Calculated properties

As measured, SnS (orthorhombic, Pnma) has a band gap of 1.07 eV (ceramic). SnS (space group Pmn21, no. 31) was studied in HSE06+D3, where its computed band gap equals 1.1 eV.

VIr2B2 (space group Cc) was studied in r2SCAN, where its spin polarisation of the current, negative for the minority spin equals 0.0 %, its lowest plasma frequency of any direction equals 1.70 eV, its highest plasma frequency of any direction equals 2.05 eV, its resistivity times mean free path equals 26.9 10⁻¹⁶ Ω m², its resistivity times mean free path, along the best axis equals 23.9 10⁻¹⁶ Ω m² and its resistivity times mean free path, along the worst axis equals 32.1 10⁻¹⁶ Ω m².

Within r2SCAN+rVV10, Pd3P2S8 (space group P-3m1, no. 164) is found to have a density of 3.57 g/cm³, an energy above competing phases of -43 meV/atom and a cohesive energy of 3.84 eV/atom.

Cs2TiO2F2 (space group Cm) was studied in HSE06, where its computed least direct gap equals 5.14 eV.

Within anisotropic Eliashberg theory in PBEsol, Rh2S (space group Fm-3m) is found to have a superconducting temperature by anisotropic Eliashberg theory of 8.0 K.

RhSb (space group Pnma, no. 62) was studied in r2SCAN+rVV10, where its net moment equals 0.0 μB per atom.

Within r2SCAN, Hf3Mo3SiAs2 (space group P-62m, no. 189) is found to have a Fermi velocity of 2.80 10⁵ m/s.

Na2ZnS2 (space group Ibam, no. 72) was studied in r2SCAN+rVV10 with independent particles and HSE06's gap, where its electronic permittivity by independent particles equals 4.18, its Abbe number equals 18.9, its spread of the onset of absorption between polarisations equals 0.13 eV, its limiting solar efficiency of a film 500 nm thick equals 0.6 % and its absorption coefficient at 589 nm equals 0.00 per μm.